First-principles data

low quartz (silicon(IV) oxide)
functional: GGA-PBEsol
remark: without LO-TO splitting
highest Γ-point phonon frequency: 1140 cm^-1
experiment: highest zone-centre phonon 1157 cm⁻¹ (1.5 K, infrared reflectivity fit)

bcc elemental iron in Im-3m, #229
functional: GGA-PBE
Debye characteristic temperature from elastic data: 470.2 K
experiment: Debye temperature 453 K (calorimetric, fit to whole heat capacity curve)

trigonal Sn2ZnSeTe2 in P3m1, #156
functional: PET-OMat-S (machine-learned potential)
remark: doubtful: the cell is unstable against strain in DFT
elastic tensor component C11: -160.5 GPa
elastic tensor component C12: 232.4 GPa
elastic tensor component C13: 6.92 GPa
elastic tensor component C33: 15.90 GPa
elastic tensor component C44: -270.1 GPa

NaLi5P2 in P3m1
functional: DFT-LDA
remark: doubtful
directionally averaged hole effective mass (harmonic mean): 0.613 m_0

tetragonal Nb2PtCu in P4/mmm, #123
functional: r²SCAN+SOC
remark: doubtful: it includes the strain energy of another functional's geometry
ΔEf: -0.16 eV atom⁻¹

orthorhombic Ru11Pt in Pmm2, #25, -0.75% [100] uniaxial strain
functional: r²SCAN
cell parameter a: 2.688 Å
cell length b: 12.88 Å
length of lattice vector c: 4.706 Å
density ρ: 13.32 g cm⁻³
average nearest-neighbor distance: 2.625 Å
shortest Pt nearest-neighbour distance: 2.688 Å

rhombohedral Nd2Li3Ag in R-3m, #166, +3% [0001] uniaxial strain
functional: GGA-PBEsol
remark: doubtful: the cells may be in different spin or electronic states, so their differences needn't come from the stated change
density of states N(E) averaged over approximately EF ± 0.2 eV: 2.676 states/eV per atom
spin polarisation in the vicinity of the Fermi level: 73.60 %
largest local magnetic moment (spin contribution): 3.414 Bohr magnetons
total energy per atom referenced to zero strain: 0.092 meV atom⁻¹

rhombohedral InAlAsSb in R3m, #160, (0001) plane strained biaxially by -2.4%
functional: PET-OMAD-S (machine-learned potential)
remark: without LO-TO splitting
highest Γ-point phonon frequency: 347 cm^-1

rhombohedral Sc2BiAlO6 in R3, #146
functional: MACE-MPA-0+D3(BJ) (machine-learned potential)
softest optical mode frequency at q = 0 (negative if unstable): 131.2 cm^-1

hexagonal ZrWC2 in P-6m2, #187, (0001) plane strained biaxially by +2%
functional: PET-OMat-S (machine-learned potential)
volume per atom: 12.3 Å³/atom

marcasite-type RuTe2 in Pnnm
functional: GGA-PBE
cell parameter a: 5.365 Å
cell length b: 6.488 Å
length of lattice vector c: 4.080 Å
density ρ: 8.331 g cm⁻³
average nearest-neighbor distance: 2.658 Å
shortest Te nearest-neighbour distance: 2.658 Å
experiment: a = 5.292, b = 6.404, c = 4.012 Å (diffraction, on the paper's own axes); RuTe2 (pyrite, Pa-3): density 9.066 g/cm³

Ca2IrNiO6 in P21/c
functional: PBE+U
cell parameter a: 5.396 Å
cell length b: 5.619 Å
length of lattice vector c: 9.408 Å
∠(a, c) of the conventional cell: 124.8 °

AuCr2CoO4 in C2/m
functional: GGA-PBE
ΔEf: -1.23 eV atom⁻¹

tetragonal MnCo6Pt in P4/mmm, #123, +2% [110] uniaxial strain
functional: GGA-PBEsol
remark: doubtful
⟨ε⊥⟩: -0.469 %

hexagonal WMoTe4 in P-6m2, #187, at 6 GPa
functional: r²SCAN+rVV10
volume per atom: 23.2 Å³/atom

orthorhombic PbRu3O8 in Cmmm, #65, (001) plane strained biaxially by -1.5%
functional: GFN1-xTB (tight binding)
volume per atom: 11.4 Å³/atom

orthorhombic Pt10HgPbSi2 in Pmmm, #47, (100) biaxial strain, ε∥ = -1.5%, ε⊥ = 0
functional: GGA-PBEsol
average nearest-neighbor distance: 2.519 Å
shortest Pt nearest-neighbour distance: 2.404 Å
d_max from Pt to its first coordination shell: 2.896 Å

orthorhombic NiCoSi in Pnma, #62
functional: PET-OMat-S (machine-learned potential)
volume per atom: 10.8 Å³/atom

Cs4SeS4 in P-43m, +3% biaxial strain in the (111) plane
functional: GGA-PBEsol
remark: without LO-TO splitting
highest Γ-point phonon frequency: 276 cm^-1

stannite CuZn2GaS4, ε = +2% along [001], all other strain components zero
functional: r²SCAN
calculated E_gap: 1.65 eV

T-phase bismuth iron oxide, (001) plane strained biaxially by +0.8%
functional: rev-vdW-DF2
remark: doubtful
directionally averaged hole effective mass (harmonic mean): 2.324 m_0

orthorhombic Na3HfF8 in Cmcm, #63
functional: SevenNet-l3i5+D3(BJ) (machine-learned potential)
compression modulus: 29 GPa

trigonal Cd2STe in P3m1, #156, -1% [11-20] uniaxial strain
functional: PET-OMAD-S+D3(BJ) (machine-learned potential)
total energy per atom referenced to zero strain: 0.349 meV atom⁻¹
σ_uniaxial (tensile > 0): -0.404 GPa

tetragonal Zr3HfO8 in P4/mmm, #123
functional: HSEsol
calculated E_gap: 4.90 eV